Q: What does HSE06@PBE give for antifluorite rubidium selenide?
A: The calculated E_g (direct) is 2.950 eV.

Q: What does HSE06@PBE give for Zn5MgO6 (R3) (under biaxial strain of +2% in the (0001) plane)?
A: The calculated E_g (direct) is 2.783 eV.

Q: What does HSE06@PBE give for pyrochlore Y2Hf2O7 (Fd-3m) (at 16 GPa)?
A: The calculated E_g (direct) is 4.694 eV.

Experiment gives BaSrTi2O6 (alloy, Pm-3m) a smallest direct gap of 3.96 eV (film, optical transmittance).
Task: estimate the GGA-PBEsol result for BST50 (Imm2).
Answer: calculated E_g (direct) 2.017 eV

Measurements on CdSc2S4 (spinel, Fd-3m) find a band gap of 2.3 eV.
Task: estimate the HSE03 result for CdSc2S4 (I-4).
Answer: calculated E_g (direct) 3.557 eV

Task: estimate the HSE result for a sheet of InOCl.
Answer: calculated E_g (direct) 4.520 eV

Q: What does GW (G0W0 from PBE) give for thortveitite-type scandium disilicate (under biaxial strain of +3% in the (001) plane)?
A: The calculated E_g (direct) is 7.092 eV.

Q: What does PBE0@PBE give for ordered Sn0.5Ge0.5N (Ima2)?
A: The calculated E_g (direct) is 2.833 eV.

Task: estimate the LDA result for PbSb2Nb2O9 (I4/mmm).
Answer: calculated E_g (direct) 2.025 eV

When unstrained InP (F-43m) is measured, the band gap is 1.35 eV (300 K).
Q: What does LDA give for ZB indium phosphide (under biaxial strain of -1.2% in the (110) plane)?
A: The calculated E_g (direct) is 0.613 eV.

Experimentally, WSSe (alloy, P63/mmc) has an optical gap of 1.77 eV (1 layer, micro-photoluminescence peak).
Q: What does LDA (VWN) give for WSSe (P-6m2)?
A: The calculated E_g (direct) is 0.978 eV.

Task: estimate the GW (G0W0 from PBE) result for InSc2YN4 (P4mm) (at 5 GPa).
Answer: calculated E_g (direct) 1.147 eV

Task: estimate the PBE+D2 result for ordered AlSb0.75As0.25 (P3m1).
Answer: calculated E_g (direct) 0.237 eV

Experimentally, SiO2 (P42/mnm) has an optical gap of 8.75 eV (single crystal, 290 K, optical absorption threshold).
Task: estimate the HSEsol result for beta-quartz silica.
Answer: calculated E_g (direct) 7.550 eV

Q: What does HSE give for ordered InP0.375As0.625 (Pm) (Pm ordering, 50% unlike pairs)?
A: The calculated E_g (direct) is 0.750 eV.

Q: What does GGA-PBEsol give for Ge2BiSb3Te8 (Pm) (-0.8% biaxial strain in the (001) plane)?
A: The calculated E_g (direct) is 0.283 eV.

As measured, MgTe (zincblende, F-43m) at ambient pressure has a band gap of 3.4 eV (direct, low temperature).
Task: estimate the LDA result for zinc-blende magnesium telluride (at 3 GPa).
Answer: calculated E_g (direct) 2.533 eV

Task: estimate the GW (G0W0 from PBE) result for AgCuCl2 (P3m1) (+3.6% biaxial strain in the (0001) plane).
Answer: calculated E_g (direct) 1.226 eV

Task: estimate the revPBE result for smithsonite (zinc carbonate).
Answer: calculated E_g (direct) 4.582 eV

Task: estimate the GGA-PBEsol result for SnTi2Pb3O9 (Pm) (under biaxial strain of +0.75% in the (001) plane).
Answer: calculated E_g (direct) 2.170 eV

Q: What does HSE give for SnMgGe2O4 (I4mm)?
A: The calculated E_g (direct) is 2.155 eV.

Q: What does GLLB-SC give for GaB3N2P2 (Pmm2) (at 8 GPa)?
A: The calculated E_g (direct) is 1.542 eV.

Q: What does PBE0@PBE give for SnHfO4 (Cmmm) (+2% axial strain in the [010] direction)?
A: The calculated E_g (direct) is 4.852 eV.

In the lab, unstrained RbBr (Fm-3m) shows a band gap of 7.2 eV.
Task: estimate the PBE0@PBE result for rock-salt rubidium bromide (under biaxial strain of +3% in the (110) plane).
Answer: calculated E_g (direct) 5.921 eV

Task: estimate the HSEsol result for magnesium metavanadate (C2/m) (at 10 GPa).
Answer: calculated E_g (direct) 4.295 eV

Q: What does HSEsol give for TiSi2O6 (C222)?
A: The calculated E_g (direct) is 5.876 eV.

Task: estimate the r²SCAN result for ZnSiO3 (Pmn21).
Answer: calculated E_g (direct) 3.334 eV

Q: What does GW (G0W0 from PBE) give for CsGeI2Br (Pmmm) (under biaxial strain of +2% in the (001) plane)?
A: The calculated E_g (direct) is 2.589 eV.

Q: What does HSE give for GaIn3Se3S (P3m1)?
A: The calculated E_g (direct) is 1.164 eV.

Measurements on MoWS2Se2 (alloy, P63/mmc) find an optical gap of 1.74 eV (nanostructure, UV-Vis absorbance).
Task: estimate the r2SCAN+rVV10 result for MoWS2Se2 (Cm).
Answer: calculated E_g (direct) 1.602 eV

Q: What does WC give for Zn2Ca5O7 (C2/m)?
A: The calculated E_g (direct) is 3.356 eV.

Q: What does GLLB-SC give for GaAlSb2 (R3m)?
A: The calculated E_g (direct) is 0.692 eV.